DFT results

C12H32N2O9 (C2); HSE06+D3(BJ); calculated band gap 6.77 eV
Sn3O4 (P21/c); r²SCAN+rVV10; calculated band gap 2.09 eV [measured: Sn3O4 (P21/c): band gap 2.61 eV (nanostructure, diffuse reflectance)]
Zr6GeSb (Pm-3, #200), on the lattice of Nb6GeSb; LDA; calculated band gap 0.00 eV
CH8N4O4S (P-1, #2), at 2 GPa; HSE06+D3(BJ); calculated band gap 6.99 eV
ordered Mg0.125Cd0.875Te (I-42m, #121); r²SCAN0; calculated band gap 2.55 eV
CuSbAs2 (I-42d, #122); HSE06; calculated band gap 0.00 eV
Fe2P-type palladium silicide, -0.75% uniaxial strain along [11-20]; HSE06; calculated band gap 0.00 eV [measured: unstrained Pd2Si (P-62m): band gap 0 eV (a metal, no gap)]
TiP2O6F2 (P-3); rev-vdW-DF2; calculated band gap 3.09 eV